hybrid DFT (HSE06) predicts that Ga2B2As2PSb (space group P2) has a calculated band-gap energy of 0.50 eV. hybrid DFT (HSE06) gives Na2CdSTe (space group P3m1) a calculated band-gap energy of 2.19 eV. DFT (PBEsol) predicts that Ca2HfZrSbP3 (space group Pm) (2 GPa) has a calculated band-gap energy of 0.00 eV. r2SCAN+rVV10 predicts that NiMoO3 (space group R-3) (+2% biaxial strain in the (0001) plane, other dimensions held) has a calculated band-gap energy of 0.00 eV. hybrid DFT (HSE06) predicts that scandium indium nitride (ScIn2N3) (space group Imm2) has a calculated band-gap energy of 2.09 eV. hybrid DFT (HSE06) gives Sr6Ca2N4Se (space group R3m) (+0.8% biaxial strain in the (0001) plane) a calculated band-gap energy of 0.76 eV. HSE03 gives Mg2SSe (space group P3m1) a calculated band-gap energy of 3.67 eV. hybrid DFT (HSE06) gives Tl2TeSeO6F2 (space group Pm) a calculated band-gap energy of 2.58 eV. hybrid DFT (HSE06) gives ZnN6 (space group C2) a calculated band-gap energy of 5.26 eV. mTASK predicts that niobium titanium tin sulfide (Nb2TiSnS8) (space group P-1) has a calculated band-gap energy of 0.00 eV. MN15 gives CsSrH2F (space group P4/mmm) (+3% biaxial strain parallel to (001)) a calculated band-gap energy of 5.16 eV. evGW0@r2SCAN gives NiAs-type MgTe (space group P63/mmc) (+1% biaxial strain in the (0001) plane) a calculated band-gap energy of 1.89 eV. In experiments on unstrained MgTe (phase not stated), the band gap is 3.49 eV. TM predicts that Pb6S3Se2Te (space group C2/m) has a calculated band-gap energy of 0.46 eV. DSH predicts that lithium magnesium indium oxide (LiMgInO3) (space group Imm2) has a calculated band-gap energy of 5.38 eV. BEEF-vdW gives cadmium tin selenide (CdSn3Se4) (space group P4/mmm) ([100]–[001] shear strain: +1.5%) a calculated band-gap energy of 0.00 eV. r2SCAN+SOC predicts that RuAgZn2 intermetallic (space group P4/mmm) (cell parameters taken from RuCuZn2) has a calculated band-gap energy of 0.00 eV. DD-r2SCANH gives Hf5GeN8 (space group R-3m) a calculated band-gap energy of 1.86 eV. mBJ gives ZnSc2GeN4 (space group I-4) a calculated band-gap energy of 3.77 eV. DFT (r2SCAN) gives La6Te4SO (space group C2/m) (at 2 GPa) a calculated band-gap energy of 0.00 eV. OFR2 predicts that Ca2SSe (space group R3m) has a calculated band-gap energy of 2.30 eV. RS-DDH predicts that lead cadmium tin sulfide (Pb3CdSnS5) (space group R3m) (-0.5% uniaxial strain parallel to [0001]) has a calculated band-gap energy of 0.63 eV. r2SCANh predicts that calcium indium oxide (CaIn2O4) (space group Cmcm) (biaxially strained by +1.5% in the (100) plane, cell otherwise fixed) has a calculated band-gap energy of 3.02 eV. In the lab, unstrained CaIn2O4 (orthorhombic, Pnma) shows a band gap of 3.88 eV (powder, diffuse reflectance). hybrid DFT (HSE06) predicts that In3NAs2 (space group P3m1) (+1.5% uniaxial strain along [0001]) has a calculated band-gap energy of 0.00 eV. RS-DDH gives gallium aluminum nitride (GaAl2N3) (space group I-4m2) (6 GPa) a calculated band-gap energy of 4.93 eV. In the lab, GaAl2N3 (alloy, P63mc) shows a band gap of 4.87 eV (film, optical transmittance and reflectance). TASK gives ScCo4Au intermetallic (space group F-43m) a calculated band-gap energy of 0.00 eV. DFT (r2SCAN) gives cesium tin lead antimonide (Cs4Sn3PbSb4) (space group P3m1) a calculated band-gap energy of 0.44 eV. DFT (r2SCAN) gives hafnium thallium nitride (Hf2TlN) (space group P6_3/mmc) a calculated band-gap energy of 0.00 eV. vdW-DF-cx gives WAg5 intermetallic (space group R32) a calculated band-gap energy of 0.00 eV. GLLB-SC gives Pd2Cl5F3 (space group Cm) (-3.6% biaxial strain parallel to (001)) a calculated band-gap energy of 0.82 eV. hybrid DFT (HSE06) predicts that BaScAgTeSe2 (space group Cmc21) has a calculated band-gap energy of 1.63 eV. DFT (PBEsol) predicts that TiV2Sn intermetallic (space group Ama2) has a calculated band-gap energy of 0.00 eV. hybrid DFT (HSE06) gives Mg2Pb2SnS5 (space group R3m) (-1.2% uniaxial strain along [0001]) a calculated band-gap energy of 0.84 eV.